First-principles data

## LaIr2PdAl4 (R-3m)
PBEsol results
atomic volume: 17.3 Å³ per atom

## TlCl3 (C2/m)
HSE06+D3 results
atomic volume: 29.1 Å³ per atom

## Rb3K2CuAsP (R3m)
GAM results
atomic volume: 34.4 Å³ per atom

## CaBiSbO6 (P312)
LDA results
atomic volume: 13.8 Å³ per atom

## PdCuAg3Au3 (C2)
r2SCAN results
atomic volume: 16.4 Å³ per atom

## Hf2NiAs (P2_1/m)
r2SCAN results
atomic volume: 17.0 Å³ per atom

## Cs2CuMnI6 (I4/mmm)
r2SCAN+rVV10 results
atomic volume: 36.9 Å³ per atom

## IrRhCo10Ni2 (Pm)
PBEsol results
atomic volume: 11.1 Å³ per atom

## NbMoPt4 (Pmmm)
PET-OMat-S (machine-learned potential) results
atomic volume: 15.8 Å³ per atom

## Cu3AgAl3 (P1)
PBEsol results
atomic volume: 13.6 Å³ per atom

## Rh (Fm-3m)
PBEsol results
atomic volume: 13.6 Å³ per atom
experiment: volume = 13.75 Å³/atom (diffraction)

## MgSiSbAs (I2_12_12_1)
mBEEF results
atomic volume: 26.5 Å³ per atom